crystal, symmetry, case, theory, remark, WF [eV], measured
graphite (carbon), #194, "free-standing 2D crystal, 1 layer thick", MS2, doubtful, 4.04, "C (single-layer graphene, P63/mmc): work function = 4.57 eV (monolayer)"
tetragonal GeSiW (110), #107, 9.2 Å thick, rev-vdW-DF2, -, 4.66, -
trigonal AgIn (11-20), #156, 9.4 Å thick, LDA, -, 4.17, -
tetragonal NiRuSi4 (101), #123, 6.3 Å thick, PBEsol, -, 5.06, -